DFT results

Crystal  Symmetry  System  Method  Remark  Result  expt.
V2MoMn  P4/mmm  -  vdW-DF-C09  -  density of states within about 0.4 eV of the Fermi level 0.672 states/eV per atom  -
SrSiF  R-3m  -  PBEsol  doubtful  mean electronic relative permittivity 8.811; long-wavelength refractive index (mean over directions) 2.968  -
MgZnO2  C222, no. 21  -  PET-MAD-S 1.6 (machine-learned potential)  -  volume 11.8 Å³/atom  -
HfTiSb  P4/nmm, no. 129  -  HSE06  -  formation energy -0.63 eV/atom  -
Ba4SbCl5  Immm, no. 71  -  N12  doubtful: it includes the strain energy of another functional's geometry  formation energy -2.08 eV/atom  -
Cu2CdI4  P-42m, no. 111  -  PBEsol  -  volume 31.8 Å³/atom  -
YSF (yttrium fluorosulfide)  Pnma, no. 62  -  r2SCAN  -  volume 19.3 Å³/atom  YSF (P63/mmc): volume = 19.75 Å³/atom (diffraction)
Sc2Ga3AlN6  Cmmm, no. 65  -  HSE06  -  lattice constant a 4.324 Å; lattice constant b 12.78 Å; lattice constant c 4.311 Å; density 5.718 g/cm³; mean distance to the nearest neighbour 2.087 Å  -
MgAu2Se4  I4_1/a, no. 88  -  r2SCAN  -  volume 22.3 Å³/atom  -
CuAlW2O8  C2/c  -  HSE06  -  formation energy -2.09 eV/atom  -
ZnY3C  Pm-3m  -  PBEsol  -  volume 22.4 Å³/atom  -
Ca2Rh3Co2B4  Fmmm, no. 69  -  SevenNet-0 (machine-learned potential)  -  shear modulus (Hill average) 49.38 GPa; Young's modulus (Hill average) 134.0 GPa; Poisson's ratio (Hill average) 0.357; longitudinal speed of sound in a polycrystal 5.890 km/s; transverse speed of sound in a polycrystal 2.779 km/s; elastic Debye temperature 396.1 K  -
Ti6Ga2C  P4/mmm, no. 123  -  PBEsol  -  density of states within about 0.2 eV of the Fermi level 1.014 states/eV per atom; shear modulus (Hill average) 81.61 GPa; Young's modulus (Hill average) 205.5 GPa; elastic constant C11 269.7 GPa; elastic constant C12 81.15 GPa; elastic constant C13 96.77 GPa  -
Na2RaSiS4  I-42m, no. 121  -  HSE06  -  calculated smallest direct gap 4.087 eV  -
ZrWFe2  P4/mmm, no. 123  -  rSCAN  doubtful: it includes the strain energy of another functional's geometry  formation energy 0.13 eV/atom  -
Zr4CdGa  I422, no. 97  -1% uniaxial strain along [110]  r2SCAN  -  lattice constant a 6.902 Å; lattice constant c 5.383 Å; density 7.085 g/cm³; mean distance to the nearest neighbour 2.847 Å; shortest distance from Ga to its first shell of neighbours 2.691 Å; longest distance from Ga to its first shell of neighbours 2.959 Å  -
Cu2CaGeTe4  I-42m, no. 121  -2.4% biaxial strain in the (100) plane  HSE03  -  volume 30.2 Å³/atom  -
SrBaF4  R-3m, no. 166  -  HSE12  -  calculated smallest direct gap 9.363 eV  -
Cd6SeS3Te2  C2, no. 5  +2.4% shear strain between [100] and [010]  HSE06  -  mean distance to the nearest neighbour 2.618 Å; shortest distance from S to its first shell of neighbours 2.569 Å; longest distance from S to its first shell of neighbours 2.592 Å  -
SnPb5Si4Ge2  Cm, no. 8  -  MACE-MPA-0 (machine-learned potential)  -  formation energy 0.30 eV/atom  -
In2SnPb  I-4m2, no. 119  +2% uniaxial strain along [010]  LDA  without LO-TO splitting  highest zone-center phonon frequency 103 cm-1  -
Cs2Sr2PBi  P4mm, no. 99  +1.5% biaxial strain in the (100) plane  HSE06  -  calculated band gap 1.41 eV  -
CoC2N2S2  C2/m, no. 12  at 2 GPa  r²SCAN+rVV10+SOC  -  largest spin moment on one atom 2.517 μB; largest orbital moment on one atom, in size 0.082 μB  CoC2N2S2 (C2/m) at ambient pressure: ordered moment = 3.018 μB (for Co, 1.5 K, powder neutron diffraction)
Rb3TeH  Pm-3m, no. 221  -  r2SCAN  -  volume 35.3 Å³/atom  -